Mn5Fe3Co4Sn2Si2 [I-42m] / hybrid DFT (HSE06) (remark: doubtful: the cell isn't fully relaxed) / V/N: 13.9 A^3/atom
SrMg2PtSi [I4mm] / DFT (PBEsol) / V/N: 21.8 A^3/atom
Al4N2PSb [Amm2] / PET-OMat-S (machine-learned potential) / V/N: 16.5 A^3/atom
Ta3Ir3RuAl [I4/mmm] / TM / V/N: 15.1 A^3/atom
Mg2Hf2Pt4SbAs3 [C2] / PET-OMAD-S (machine-learned potential) / V/N: 19.5 A^3/atom
K2ThAu2Te4 [C2/m] / DFT (PBEsol) / V/N: 32.5 A^3/atom
Hf2Cu2GeSiBiSb [I212121] / PET-OMat-S (machine-learned potential) / V/N: 19.0 A^3/atom
SrCo2Ga2 [I4/mmm] / SevenNet-0 (machine-learned potential) / V/N: 18.0 A^3/atom
Rb2HgGeSe4 [I-4] / hybrid DFT (HSE06) / V/N: 33.1 A^3/atom
MnMoP2 [P63/mmc] / DFT (r2SCAN) (remark: doubtful) / V/N: 13.8 A^3/atom
Ti4Fe2As3 [Amm2] / DFT (r2SCAN) / V/N: 14.6 A^3/atom
CaY2TiP4 [P2/m] / PET-OMAD-S (machine-learned potential) / V/N: 20.2 A^3/atom
Sc9Bi3C2N [P-3m1] / DFT (PBEsol) / V/N: 18.2 A^3/atom
La2Pt2Pd4B [I4/mmm] / DFT (PBEsol) / V/N: 17.0 A^3/atom
CsTl2NbSe4 [I-42m] / PET-OMat-S (machine-learned potential) / V/N: 36.3 A^3/atom
Pd3Al [I4/mcm] / DFT (PBEsol) / V/N: 14.3 A^3/atom
AsO2 [Pnma] / rev-vdW-DF2 / V/N: 13.7 A^3/atom; vs expt.: volume = 13.63 Å³/atom (diffraction)
Mo6NiGa [Pm-3] / DFT (r2SCAN) / V/N: 14.8 A^3/atom
Cd2HgS3 [Cmc21] / DFT (PBEsol) / V/N: 25.0 A^3/atom
NiPd3Pt4Sn4 [Cm] / DFT (r2SCAN) / V/N: 17.2 A^3/atom
SnGeTa2O6 [C2] / DFT (r2SCAN) / V/N: 16.2 A^3/atom
Cu2HgSiSSe3 [Cm] / DFT (PBEsol) / V/N: 21.2 A^3/atom
TiFeCoGa [F-43m] / MACE-MPA-0 (machine-learned potential) / V/N: 12.3 A^3/atom
LiCdTi2Al2Ga2 [Fmm2] / HISS / V/N: 15.8 A^3/atom
Ta4Se3S3 [Pm] / DFT (r2SCAN) / V/N: 19.1 A^3/atom
Ga5PAs2Sb2 [Cm] / MACE-MPA-0 (machine-learned potential) / V/N: 25.3 A^3/atom
La2Al2Ge [Cmcm] / r2SCAN+SOC / V/N: 25.9 A^3/atom
Cu2GeSe3 [Cmc21] / hybrid DFT (HSE06) / V/N: 21.9 A^3/atom; vs expt.: Cu2GeSe3 (Cc): volume = 21.48 Å³/atom (293 K, diffraction)
BaSr3PBr5 [Imm2] / DFT (r2SCAN) / V/N: 35.3 A^3/atom
Ca2AlCrF10 [P-1] / DFT (PBEsol) / V/N: 13.5 A^3/atom
TaTiCo3Ru3 [Pm] / DFT (PBEsol) / V/N: 12.8 A^3/atom
rock-salt GaAs [Fm-3m] / MS-B86bl / V/N: 18.7 A^3/atom; vs expt.: GaAs (F-43m): volume = 22.59 Å³/atom (diffraction)